- GeSSe, sheet, +1.6% biaxial strain in its plane: r2SCAN meta-GGA strain energy per atom 6.072 meV per atom, average in-plane stress (tensile positive) 1.712 N/m
- ordered Ga$_{0.75}$Al$_{0.25}$N (P$\bar{4}$3m), -2% biaxial strain in the (001) plane: GFN1-xTB (tight binding) cell volume per atom 12.5 Å³/atom
- 4H-silicon carbide, -1% uniaxial strain along [0001]: GGA-PBEsol cell volume per atom 10.3 Å³/atom; vs expt.: unstrained SiC (R3m): volume 10.35 Å³/atom (diffraction)
- LaBi2O4Cl (P4/mmm), +0.75% shear strain between [110] and [001]: GGA-PBEsol lowest q = 0 optical phonon frequency ν$_{opt}$ (minus sign if imaginary) 51.04 cm-1
- cotunnite-type calcium hydride: PET-OMat-S+D3(BJ) (machine-learned potential) cell volume per atom 11.3 Å³/atom; vs expt.: volume 11.98 Å³/atom (diffraction)
- SbO2 (I41/amd): GGA-PBEsol formation enthalpy -1.28 eV per atom; vs expt.: Sb2O4 (phase not stated): formation enthalpy -895 kJ/mol (298 K)
- Co$_2$Ni$_2$GeSi$_3$ (Pm), +2.4% biaxial strain in the (001) plane: GGA-PBE longest Si–X distance (X = first-shell neighbor) 2.757 Å, strain along the (001) plane normal -2.206 %
- Mn$_2$FeO$_3$ (P2/m), -0.75% biaxial strain in the (001) plane: GGA-PBE cell volume per atom 10.5 Å³/atom
- anatase titanium dioxide (I4$_1$/amd): rigid-ion Morse (force field) (remark: without LO-TO splitting) ω$_{max}$(Γ) 776 cm-1; vs expt.: highest zone-centre phonon 639 cm⁻¹ (anatase, powder, Raman)
- Co$_2$GeWO$_7$ (Cm): PET-OMat-S (machine-learned potential) lowest q = 0 optical phonon frequency ν$_{opt}$ (minus sign if imaginary) 16.26 cm-1
- PbMnPAs (P3m1): MACE-MPA-0 (machine-learned potential) elastic tensor component C$_{11}$ 29.01 GPa, elastic tensor component C$_{12}$ 32.49 GPa, elastic tensor component C$_{13}$ 12.44 GPa, elastic tensor component C$_{33}$ 43.45 GPa, elastic tensor component C$_{44}$ 8.76 GPa
- Ga3AlAs4 (P3m1), at 1 GPa: GGA-PBE (V − V$_0$)/V$_0$ -1.502 %
- NiAs-type manganese antimonide (P6$_3$/mmc): GGA-PBE net spin moment 1.60 μB per atom; vs expt.: saturation moment per atom 1.76 μB (NiAs type)
- KLaNb2O6 (P4/mmm): GGA-PBEsol mass per unit volume 5.912 g/cm^3, mean NN distance 2.160 Å, a-axis length 4.025 Å, c-axis lattice parameter 7.971 Å, average of the 6 shortest interatomic distances from the Nb site 2.010 Å
- Ni3Au (Fm-3m): PET-OMat-S (machine-learned potential) formation enthalpy 0.15 eV per atom
- WMoSe$_2$Te$_2$ (P$\bar{6}$m2): PBE+rVV10L harmonic average of the effective mass of holes over crystal directions 0.636 m₀